compound; space group; system; functional; remark; result; experiment
tetragonal Al2Ga5InN8; I-4m2, No. 119; ε_biax = -0.5% in the (001) plane; GGA-PBEsol; -; "reciprocal of the direction-averaged inverse hole effective mass 0.458 m_0; E_strain 0.478 meV/atom; average in-plane stress (tensile positive) -1.227 GPa"; -
L10 NiPt; P4/mmm, No. 123; -; GGA-PBEsol; -; "elastic stiffness constant C12 159.3 GPa; elastic stiffness constant C13 199.4 GPa; elastic stiffness constant C33 306.5 GPa; elastic stiffness constant C44 136.5 GPa; maximum local spin moment 0.644 μ_B; Poisson's ratio (Voigt–Reuss–Hill average) 0.317"; Ni0.5Pt0.5 (alloy, Fm-3m): ordered moment 0.28 μB (for Ni, magnetic diffuse neutron scattering)
monoclinic BGa2N4Sc; Pm, No. 6; -; r²SCAN; doubtful; reciprocal of the direction-averaged inverse hole effective mass 0.801 m_0; -
rhombohedral CuHfInO6Ti; R3, No. 146; -; r²SCAN; doubtful; reciprocal of the direction-averaged inverse hole effective mass 4.096 m_0; -
monoclinic NbO4Y; P21, No. 4; uniaxial strain ε = +1.5% along [001]; MACE-MPA-0 (machine-learned potential); -; "E_strain 1.730 meV/atom; uniaxial normal stress (compression negative) 2.979 GPa"; -
hcp La; P63/mmc; +3% biaxial strain in the (0001) plane; GGA-PBE; doubtful; "density of states within about 0.2 eV of the Fermi energy 2.105 states/eV per atom; E_strain 9.944 meV/atom"; -
Ga3SeTe2; -; 2D sheet, biaxial in-plane strain ε = +4.5%; GGA-PBE; doubtful; IP 5.27 eV; -
orthorhombic HfN4TiZr2; Imma, No. 74; Imma site ordering, fraction of unlike pairs = 46%; PET-OMAD-S (machine-learned potential); -; formation energy -1.94 eV per atom; -